DFT results

formula; symmetry; case; theory; remark; result; observed
Hf2SnSe6; -; neutral hafnium antisite on the tin site in a sheet, supercell of 36 atoms; HSE; -; "theoretical widest gap near the Fermi level 0.957 eV; theoretical gap between filled and empty levels 0.957 eV"; -
SrNi4O8; R-3m; platinum on the nickel site (site 1 of 2), 1 out of 8; N12-SX; -; "theoretical widest gap near the Fermi level 0.817 eV; theoretical gap between filled and empty levels 0.000 eV; net spin moment of the cell 4 μB; largest spin moment on one atom 1.655 μB"; -
6H-Ba4Ta2O9; P63/m; hafnium on the tantalum site, 1 out of 4; HSE; -; "theoretical widest gap near the Fermi level 4.924 eV; net spin moment of the cell 1 μB; largest spin moment on one atom 0.412 μB"; -
KZn2BO3Br2; R32; neutral boron vacancy defect, supercell of 36 atoms; DD-r2SCANH; doubtful; theoretical widest gap near the Fermi level 2.697 eV; undoped KZn2BO3Br2 (R32): optical gap = 6.01 eV (UV absorption edge)
Si13C; Imm2; neutral carbon antisite on the silicon site (site 3 of 7), supercell of 28 atoms; HSEsol; -; "theoretical widest gap near the Fermi level 0.504 eV; theoretical gap between filled and empty levels 0.504 eV"; -
GaP; R-3m; neutral Ga vacancy, 28-atom cell; MS2; -; "theoretical widest gap near the Fermi level 0.540 eV; theoretical gap between filled and empty levels 0.000 eV"; undoped GaP (phase not stated): band gap = 2.25 eV (298 K, from conductivity slope or optical absorption edge, not stated which)
chalcopyrite CuBS2; -; gold on the boron site, 1 out of 8; TPSSh; -; "theoretical widest gap near the Fermi level 2.112 eV; theoretical gap between filled and empty levels 0.000 eV"; undoped CuBS2 (I-42d): band gap = 3.61 eV (powder, UV-Vis diffuse reflectance)
MgH2OCl2; Pnma; Se substituting for Cl (4-fold site), 12.5% Se; HSE; doubtful; "theoretical widest gap near the Fermi level 3.300 eV; net spin moment of the cell 0.333 μB; largest spin moment on one atom 0.188 μB"; -
La3Y2LuO9; P3m1; -; DSH; -; "theoretical widest gap near the Fermi level 6.491 eV; theoretical gap between filled and empty levels 6.491 eV"; -
Li4OsH6; R-3c; -; MGGAC; -; "theoretical widest gap near the Fermi level 3.497 eV; theoretical gap between filled and empty levels 3.497 eV"; -
MgZn5Se4Te2; P31m; arsenic on the selenium site (site 1 of 2), 1 out of 12; rev-vdW-DF2; -; "theoretical widest gap near the Fermi level 1.140 eV; theoretical gap between filled and empty levels 0.000 eV"; -
Pb5SnS5Se; P3m1; -; r²SCAN; -; "theoretical widest gap near the Fermi level 0.508 eV; theoretical gap between filled and empty levels 0.508 eV"; -
ordered Ge0.125Si0.875; Pmma; neutral germanium antisite on the silicon site (site 2 of 5), supercell of 32 atoms; evGW0@PBEsol; -; "theoretical widest gap near the Fermi level 0.721 eV; theoretical gap between filled and empty levels 0.721 eV"; -
Ba2YO3F; P4/nmm; calcium on the barium site (5-fold site), 1 out of 8; HISS; -; "theoretical widest gap near the Fermi level 5.527 eV; theoretical gap between filled and empty levels 5.527 eV"; -
ordered Mg0.25Hg0.75S; P-43m; chlorine on the sulfur site, 1 out of 32; HSE; -; "theoretical widest gap near the Fermi level 1.304 eV; theoretical gap between filled and empty levels 0.000 eV"; -
Pt2CuS4; P2/m; -; r²SCAN; -; "theoretical widest gap near the Fermi level 0.280 eV; theoretical gap between filled and empty levels 0.280 eV"; -